DFT results

SnPtS4 in P3m1, substitutional N on the S site (N_S) (site 2 of 4), 25% N substitution by DFT-PBE (remark: doubtful) -> net spin magnetisation per cell 0.476 Bohr magnetons, maximum site-projected spin moment 0.179 Bohr magnetons
Al8As3PSb4 in R3m by rSCAN (remark: doubtful: it includes the strain energy of another functional's geometry) -> E_f -0.41 eV atom⁻¹
SiGe in P1, neutral Ge-site vacancy (V_Ge) (next to 1 Ge and 3 Si), 36-site supercell by HSEsol -> maximum site-projected spin moment 0.175 Bohr magnetons
L12 HfIr3, substitutional Ti on the Hf site (Ti_Hf), 1 out of 8 by DFT-r2SCAN -> energy of substitution 0.48 eV
tetragonal SrTiO3, (100) surface plane, film 8.3 angstroms in thickness by DFT-PBE -> calculated Eg 2.40 eV [measured: bulk SrTiO3 (perovskite, I4/mcm): band gap 3.26 eV (single crystal, 3 K, optical absorption)]
Bi3SbSeTe5 in Cm, ultrathin sheet, 1L by optB88-vdW (remark: doubtful: it includes the strain energy of another functional's geometry) -> E_f -0.14 eV atom⁻¹
PtPdSe2S2 in P2_1/c, (001) surface plane, film 8.4 angstroms in thickness by DFT (LDA) -> surface energy 0.72 J m⁻²
LiInS2 in R3m by MACE-MPA-0 (machine-learned potential) -> mean atomic volume 21.0 Å³ per atom [measured: LiInS2 (Pna21): volume 22.43 Å³/atom (diffraction)]
Tl2Ga2Se2TeS in Fmm2 by DFT-PBEsol (remark: doubtful: the cell and its end members may not have kept one structure) -> excess enthalpy over a mechanical mixture of Fmmm TlGaSeTe and Fmmm TlGaSeS 9.207 meV atom⁻¹
CoNi2Si6 in Immm, (100) surface, 7.6 Å film by DFT-PBE -> E_vac − EF 4.89 eV
CoNiAlAs in Pmc2_1, (010) surface plane, film 11.4 angstroms in thickness by MACE-MPA-0 (machine-learned potential) -> surface energy 1.77 J m⁻²
B1 ZnO, (110) surface plane, film 9.1 angstroms in thickness by PET-OMat-S (machine-learned potential) -> surface energy 1.36 J m⁻²
ScZnAlO4 in R3m by DFT (LDA) (remark: doubtful) -> hole effective mass (harmonic mean over directions) 1.069 m₀
NbW2S4Se2 in Cm by r2SCAN+rVV10 -> near-Fermi-level density of states (DOS, window half-width ≈ 0.2 eV) 0.323 states/eV per atom
NaSn2 in C2/m, neutral Sn-site vacancy (V_Sn) (site 5 of 5), Na-rich environment, 24 atoms per supercell by DFT-PBEsol -> defect formation enthalpy ΔHf 0.95 eV
SnSiO4 in Pmn2_1, (100) surface plane, film 8.9 angstroms in thickness by PBE+D3 -> E_vac − E_CBM 5.79 eV
FePtGa2 in P4/mmm, (110) surface, 10.5 Å film by DFT-PBEsol (remark: doubtful) -> E_vac − EF 4.96 eV
Hf3TiN4 in Pm-3m, neutral Ti-on-Hf antisite (Ti_Hf), 32-atom supercell, referenced to the pure elements by DFT-r2SCAN (remark: doubtful) -> defect formation enthalpy ΔHf 0.07 eV
TaMoC2 in P-6m2 by rSCAN -> near-Fermi-level density of states (DOS, window half-width ≈ 0.4 eV) 0.480 states/eV per atom
NiCu3 in Fm-3m, substitutional Fe on the Ni site (Fe_Ni), 1 out of 8 by DFT-r2SCAN -> near-Fermi-level density of states (DOS, window half-width ≈ 0.4 eV) 0.493 states/eV per atom, spin polarization P close to the Fermi level -7.38 %, net spin magnetisation per cell 2.238 Bohr magnetons, maximum site-projected spin moment 3.005 Bohr magnetons
In2Ga2AlP5 in R3m by DFT-PBEsol -> compression modulus 76 GPa
Mg3Zn5O8 in P3m1, substitutional Ag on the Zn site (Ag_Zn) (site 5 of 5), 1 out of 15 by DFT-PBEsol (remark: doubtful) -> net spin magnetisation per cell 0.358 Bohr magnetons, maximum site-projected spin moment 0.104 Bohr magnetons
CuPt-ordered GaAlAs2, (11-20) surface plane, film 6.1 angstroms in thickness by WC -> E_vac − E_CBM 4.81 eV
Pt8Ge3Si5 in Pm, neutral Ge-site vacancy (V_Ge) (next to 1 Ge, 6 Pt and 1 Si), 32-atom supercell, referenced to the pure elements by MACE-MPA-0 (machine-learned potential) -> defect formation enthalpy ΔHf 0.74 eV
MgZnO2 in P3m1, (11-20) surface, 4.9 Å film by DFT-r2SCAN -> calculated Eg 2.74 eV [measured: Mg0.5Zn0.5O (alloy): band gap 4.5 eV (film)]
Zr2S3Se in P3m1, neutral S-site vacancy (V_S) (site 1 of 3), 24-site supercell by PBE+D3(BJ) -> mean radial displacement of the defect's first coordination shell (positive outward) 0.246 Å, largest host-atom relaxation distance 0.916 Å
Mo6PtAl in Pm-3 by DFT-r2SCAN (remark: doubtful: the average over energy may be far from the value at the Fermi level itself, and can even change the other way) -> near-Fermi-level density of states (DOS, window half-width ≈ 0.4 eV) 0.616 states/eV per atom
CuPt-ordered InGaSb2 in R3m by SevenNet-l3i5 (machine-learned potential) -> mean atomic volume 33.3 Å³ per atom
hexagonal Gd2O3, (0001) surface plane, film 6.0 angstroms in thickness by DFT-PBE -> surface energy 0.71 J m⁻²
Cu in Fm-3m, (110) surface plane, film 6.3 angstroms in thickness by WC (remark: doubtful) -> near-Fermi-level density of states (DOS, window half-width ≈ 0.2 eV) 0.350 states/eV per atom
Sr3MgIrO6 in R-3c by DFT-r2SCAN (remark: doubtful: it includes the strain energy of another functional's geometry) -> E_f -2.48 eV atom⁻¹
L12 Pd3Sn, neutral Sn-on-Pd antisite (Sn_Pd), Pd-rich environment, 32 atoms per supercell by PET-OMAD-S (machine-learned potential) -> defect formation enthalpy ΔHf 3.02 eV